Calculated properties

At the PBE level, ordered In0.5Ga0.5Sb (P3m1, #156) shows an elastic constant C44 of 18.71 GPa, a Poisson's ratio (Hill average) of 0.259, a Vickers hardness (empirical estimate) of 3.382 GPa, a longitudinal speed of sound in a polycrystal of 3.616 km/s, a transverse speed of sound in a polycrystal of 2.061 km/s and an elastic Debye temperature of 211.1 K.
At the MACE-MPA-0 (machine-learned potential) level, ordered In0.5Ga0.5N (P3m1, #156) (uniaxial strain ∥ [11-20]: -1%) (remark: without LO-TO splitting) shows a highest zone-center phonon of 637 cm-1.
When unstrained GaAs (F-43m) is measured, the volume is 22.59 Å³/atom (diffraction). According to Tersoff (force field), wurtzite GaAs (P63mc) (+3% biaxial strain in the (0001) plane) has a volume of 23.4 Å³/atom.
According to PBE, InSc2N3 (Immm, #71) (remark: doubtful) has a lowest optical phonon at the zone centre (negative if imaginary) of 129.8 cm⁻¹.
At the PBE0@PBE level, a two-dimensional crystal of Bi3SbSe6 shows an electron affinity of 4.56 eV.
At the PBE level, Y10Ge3Si3 (P-62m) (-0.75% uniaxial strain along [0001]) shows a mean transverse strain of 0.118 %.
According to LAK, a sheet of Al6Se5S has an ionization potential of 6.28 eV.
According to PBE, gallium(III) phosphide (GaP) (P63mc, #186) (lattice fixed to that of GaAs) has a lowest optical phonon at the zone centre (negative if imaginary) of 82.68 cm⁻¹.
Experimentally, Ge0.2Si0.8 (alloy, Fd-3m) has a Young's modulus of 141 GPa (polycrystal, n-type, ball milled, spark plasma sintered, nanoindentation). According to MACE-MPA-0 (machine-learned potential), ordered Ge0.2Si0.8 (R-3m, #166) has a shear modulus (Hill average) of 46.85 GPa, a Young's modulus (Hill average) of 118.1 GPa, an elastic constant C11 of 154.5 GPa, an elastic constant C12 of 51.64 GPa, an elastic constant C13 of 40.11 GPa and an elastic constant C33 of 165.4 GPa.
In the lab, Co2B (I4/mcm) shows a volume of 8.85 Å³/atom (diffraction). At the PBEsol level, dicobalt boride (Co2B) (I4/mcm, #140) shows a volume of 8.4 Å³/atom.
In the lab, Rh (Fm-3m) shows a volume of 13.75 Å³/atom (diffraction). At the MS2 level, rhodium metal (Rh) (Fm-3m, #225) shows a volume of 13.6 Å³/atom.
At the PET-OMAD-S (machine-learned potential) level, Cd6Se5Te (R3) shows a volume of 29.1 Å³/atom.
At the PBE level, CaCdZnS3 (P3m1, #156) (biaxially strained by -1% in the (0001) plane) shows a volume of 25.3 Å³/atom.
According to PBE, Mo12Pt2AgAl (P2/m, #10) (biaxially strained by -1% in the (010) plane) has a density of states within about 0.4 eV of the Fermi level of 0.821 states/eV per atom, an energy relative to the unstrained cell of 5.196 meV/atom and a mean in-plane stress, positive in tension of -5.228 GPa.
At the PBE level, GeSiN2O (Cm, #8) (uniaxial strain ∥ [010]: +3%) shows a longest distance from Si to its first shell of neighbours of 1.758 Å and a mean transverse strain of -0.724 %.
At the PBE+U level, Gd3Au6Sn3Si2 (Pmmn, #59) shows a formation energy of -0.53 eV/atom.